Simulation summary

HSE06 predicts that AsO6PbV in P312 has a calculated band gap of 1.6 eV.

PET-OMat-S (machine-learned potential) predicts that Ag2CoInPd in P3m1 has an elastic constant C44 of 25.55 GPa, a Poisson's ratio (Hill average) of 0.402, a longitudinal speed of sound in a polycrystal of 3.573 km/s, a transverse speed of sound in a polycrystal of 1.449 km/s and an elastic Debye temperature of 184.2 K.

HSE06 gives Al3NP2 in P3m1 a calculated smallest direct gap of 0.904 eV.

r2SCAN gives Br3Sn in C2/m a calculated smallest direct gap of 2.546 eV.

PBEsol gives Hg2S3Se3Zn4 in P3m1 (+2% uniaxial strain along [0001], other dimensions held) (remark: without LO-TO splitting) a top optical phonon of 315 cm-1.

PET-OMAD-S (machine-learned potential) predicts that AuPt in R-3m has a volume of 16 Å³/atom.

MS2 gives CSi6Sn in P-42m (+1.2% biaxial strain in the (001) plane) a calculated band gap of 0.0 eV.

r2SCAN predicts that ordered Si0.5Ge2.5P4 in Cc has a mean distance from the P site to its 3 nearest neighbours of 2.333 Å.

PET-MAD-S 1.6 (machine-learned potential) gives CsRbWF6 in P3m1 an energy of formation of -2.8 eV/atom.

PBEsol predicts that Mn2W in Fd-3m has a bulk modulus of 328 GPa.

r2SCAN gives ordered Al0.8Ga0.2P0.2As0.8 in R3m a hole mass (harmonic mean over directions) of 0.247 m_e, a shear modulus (Hill average) of 46.88 GPa, a Young's modulus (Hill average) of 117.2 GPa, an elastic constant C11 of 149.4 GPa and an elastic constant C12 of 47.17 GPa.

r2SCAN gives AgGaO8Se2 in C2/m a lowest optical phonon at the zone centre (negative if imaginary) of 47.61 cm⁻¹, a mean lattice thermal conductivity at 300 K of 1.279 W/(m K) and a mean lattice thermal conductivity at 300 K with a single isotope of each element of 1.282 W/(m K).

r²SCAN+D3(BJ) gives ClCuS2 in C222_1 an energy of formation of -0.4 eV/atom.

r2SCAN predicts that CuPS3 in P4_2/mnm (at 2 GPa) has a calculated band gap of 1.3 eV. In the lab, CuPS3 (P42/mnm) at ambient pressure shows a band gap of 2.2 eV (298 K, UV-vis diffuse reflectance).

r2SCAN gives Mg3PdZn2 in P4/mmm a volume of 17 Å³/atom.

r2SCAN gives Cl4In2Se in I4/mmm a calculated smallest direct gap of 1.827 eV.

PBEsol predicts that AlCl4SeTa in C2 has an energy of formation of -0.9 eV/atom.

OFR2 gives Cu2Ge4VZr in P4mm a density of states within about 0.2 eV of the Fermi level of 0.263 states/eV per atom.

rev-vdW-DF2 predicts that Ba2AgAu4Bi3 in P-4m2 has a density of states within about 0.2 eV of the Fermi level of 0.313 states/eV per atom.

HSE06 gives Li2MgHgF6 in R3 a calculated smallest direct gap of 5.086 eV.

PBEsol predicts that ordered Ta0.5Nb0.5W2 in Cmm2 has a phonon-limited resistivity at 300 K of 7 μΩ cm.

HSE06 gives Ca4AuCu in I422 (+1% biaxial strain in the (001) plane) a calculated band gap of 0.0 eV.

r2SCAN predicts that AgCdCuSiTe4 in I-4 has a volume of 30 Å³/atom.

r²SCAN+D3(BJ) gives F4Rb2V in I4/mmm (+0.5% biaxial strain in the (001) plane) a net moment of 0.0 μB/atom.

HSE06 predicts that Ca2O3V in C2/m has a largest spin moment on one atom of 2.392 μB.

GFN1-xTB (tight binding) gives CGe3Si2Sn2 in Amm2 a highest zone-centre vibration of the computed cell of 503.4 cm⁻¹.

r2SCAN predicts that KN4NaTiW in I-4 has a mean electron mass of 1.08 m_e.

DD-r²SCANH gives Sc2InGaN4 in P2/m (+1.6% biaxial strain in the (001) plane) a calculated smallest direct gap of 3.025 eV.

HSEsol gives Nb4ZnSiC2 in P-6m2 a density of states within about 0.2 eV of the Fermi level of 0.321 states/eV per atom.

mBEEF predicts that La7In in Fm-3m has a volume of 33 Å³/atom.

r2SCAN predicts that In2LuN5Sc2 in Imm2 has a hole mass (harmonic mean over directions) of 0.475 m_e.

PBEsol gives CuAuSn in I4/mmm (+1% biaxial strain in the (001) plane) a density of states within about 0.2 eV of the Fermi level of 0.296 states/eV per atom, an energy relative to the unstrained cell of 1.221 meV/atom and a mean in-plane stress, positive in tension of 0.979 GPa.